Simulation summary

Within r2SCAN+U, Li3VF6 (space group Pna21) is found to have a volume of 10.0 Å³/atom. Measurements on Li3VF6 (C2/c) find a volume of 10.46 Å³/atom (diffraction).
MgPb3 (space group Pm-3m, no. 221) was studied in r²SCAN, where its volume equals 28.9 Å³/atom.
Within r²SCAN, Lu2Hf2TaAg3 (space group P4/nmm, no. 129) is found to have a volume of 20.9 Å³/atom.
Within r²SCAN, stillwellite-type strontium borophosphate is found to have a volume of 11.6 Å³/atom. Measurements on it find a volume of 11.75 Å³/atom (diffraction).
TlSn4SbO12 (space group P21212) was studied in r²SCAN, where its volume equals 12.2 Å³/atom.
Within r²SCAN, Lu(H2PO2)3 (space group C2/m, no. 12) is found to have a volume of 12.8 Å³/atom.
tellurium dioxide (space group Pnma, no. 62) was studied in r²SCAN, where its volume equals 14.9 Å³/atom. In experiments on TeO2 (P41212), the volume is 14.70 Å³/atom (diffraction).
HgPt3Te2 (space group R-3m) was studied in r2SCAN+rVV10, where its volume equals 25.7 Å³/atom.
PbO (space group P213) was studied in r²SCAN, where its volume equals 19.8 Å³/atom. Experimentally, PbO (P4/nmm) has a volume of 19.83 Å³/atom (295 K, diffraction).
AcSbTe2 (space group Amm2) was studied in rev-vdW-DF2, where its volume equals 34.2 Å³/atom.
Within r2SCAN+rVV10, Mg5Hg4Sb (space group P4/mmm, no. 123) is found to have a volume of 20.9 Å³/atom.
Ta2CN (space group P63/mmc) was studied in r²SCAN, where its volume equals 11.1 Å³/atom.